Simulation summary

crystal; case; method; volume [Å³/atom]; measured
chalcopyrite MgSiP₂; -0.5% uniaxial strain along [100]; HSE06; 20.7; unstrained MgSiP2 (I-42d): volume 20.65 Å³/atom (diffraction)